First-principles data

Within DFT-PBEsol, La2ScO3 (space group Immm) is found to have a bulk modulus of 132 GPa.

Within r²SCAN+rVV10, the (1 0 0) facet of cubic Cs₂NdIO₆ (space group Fm3̄m) (remark: 4f levels left out) is found to have an ionization potential of 4.18 eV.

rhombohedral bismuth chromite (space group R3c) (gap: G0W0, wavelength: 193, thickness: 500) was studied in G₀W₀@r²SCAN (remark: by VASP), where its theoretical band gap by G0W0 to which the spectrum is moved equals 2.84 eV. When BiCrO3 (monoclinic distorted perovskite, C2/c) is measured, the band gap is 1.4 eV (powder, soft X-ray emission and absorption).

Within DFT-r2SCAN, NaBi3 (space group Pmmm) is found to have a width of the clear window above the lowest plasmon of 0.07 eV, a width of the hyperbolic range of photon energy of 0.08 eV, a chroma C* of 2, a lightness L* of 89, a redness a* of 0.00 and a yellowness b* of -2.

Within DFT-HSE06, beta-bismuth orthotantalate is found to have an electronic permittivity of 5.11, a lowest optical vibration at Γ of 47 cm⁻¹ and a highest vibration at Γ, with the longitudinal shift of 929 cm⁻¹.

rhombohedral RbPrS₂ (space group R3̄m) was studied in DFT-HSE06 (remark: 4f levels left out), where its theoretical band gap equals 3.12 eV.

The (1 1 0) facet of cubic Y₃Ga₃Cr₂O₁₂ (space group Ia3̄d) was studied in DFT-r2SCAN, where its surface energy equals 2.28 J/m².

LiAuGe2Cl6 (space group R-3) was studied in DFT-r2SCAN, where its highest vibration at Γ, without the longitudinal shift equals 390 cm⁻¹, its scattering efficiency of the strongest Raman line between 120 and 400 cm⁻¹ equals 279.5 10⁻⁹ per cm and steradian, its share of the strongest Raman line between 120 and 400 cm⁻¹ in the spectrum's area equals 21 % and its scattering efficiency of all the Raman lines between 120 and 400 cm⁻¹, longitudinal ones aside equals 946.4 10⁻⁹ per cm and steradian.

Within r²SCAN+rVV10, the (0 1 1) facet of orthorhombic Cs₂BeSnTe₄ (space group Fddd) is found to have a surface energy of 0.17 J/m².

rhombohedral ScAl₃O₆ (space group R3) (temperature: 300, grain: 20) was studied in DFT-r2SCAN, where its lattice thermal conductivity in its best direction at 300 K by the Boltzmann equation in r2SCAN equals 15.08 W/(m K), its mean lattice thermal conductivity with one isotope of each element at 300 K by the Boltzmann equation in r2SCAN equals 15.01 W/(m K), its share of the heat-carrying phonons' scattering that is by four-phonon collisions at 300 K by the Boltzmann equation in r2SCAN equals 2.0 %, its free path beyond which half of the heat is carried at 300 K by the Boltzmann equation in r2SCAN equals 55.5 nm, its lattice thermal conductivity along a at 300 K by the Boltzmann equation in r2SCAN equals 15.08 W/(m K) and its lattice thermal conductivity along b at 300 K by the Boltzmann equation in r2SCAN equals 15.08 W/(m K).

Within DFT-r2SCAN, trigonal LiZnInAsP (space group P3m1) is found to have a net moment of 0.00 μB per atom.

Within DFT-r2SCAN, monoclinic SnBrF (space group P2₁/c) is found to have an electronic permittivity of 4.00, a lowest optical vibration at Γ of 19 cm⁻¹, a highest vibration at Γ, with the longitudinal shift of 392 cm⁻¹ and a mean frequency of the polar vibrations of 68 cm⁻¹.